DFT results

Q: What does DFT (LDA) give for ZrNiSi2 (P4/nmm)?
A: The calculated band gap is 0.00 eV.

Q: What does DFT-PBEsol give for SrNiH6 (R-3m)?
A: The average volume per atom is 8.9 Å³ per atom.

Task: estimate the DFT-PBEsol result for La2CoNiO6 (R-3).
Answer: total magnetic moment per atom 0.21 μB/atom

Q: What does vdW-DF-cx give for Cd4Se3O (P-43m)?
A: The GH is 6.19 GPa, the Young's modulus (Voigt–Reuss–Hill average) is 17.99 GPa, the ω_max(Γ) of the simulation cell is 382.1 cm-1, the mixing enthalpy with respect to F-43m CdSe and F-43m CdO is 59.39 meV atom⁻¹, the Poisson's ratio νH in the Hill approximation is 0.453 and the longitudinal sound speed in the polycrystalline material is 3.476 km s⁻¹.

Task: estimate the DFT-PBEsol result for ZrAuAl2 (P4/mmm).
Answer: lowest zone-center optical phonon frequency (negative if imaginary) 89.03 cm-1, phonon contribution to the basal-plane electrical resistivity at 300 K 16.21 μΩ-cm, 300 K lattice-scattering resistivity along c 13.68 μΩ-cm, λep 0.331 and electron mean free path (EMFP) at 300 K 9.398 nm

Task: estimate the rVV10 result for Hf3ZrSe5Te3 (P3m1).
Answer: D(E) averaged from about 0.4 eV below to about 0.4 eV above EF 0.254 states/eV per atom, GH 20.59 GPa, Young's modulus (Voigt–Reuss–Hill average) 50.95 GPa, elastic stiffness coefficient c11 88.70 GPa, elastic stiffness coefficient c12 18.55 GPa and elastic stiffness coefficient c13 12.71 GPa

Q: What does PET-OMAD-S (machine-learned potential) give for InGa2P2Bi (Cm) (remark: without LO-TO splitting)?
A: The top zone-centre optical mode is 350 cm-1.

Experiment gives unstrained CdTe (F-43m) a volume of 34.01 Å³/atom (diffraction).
Q: What does DFT-r2SCAN give for zinc-blende CdTe (F-43m) (+1.5% uniaxial strain along [110])?
A: The average volume per atom is 35.4 Å³ per atom.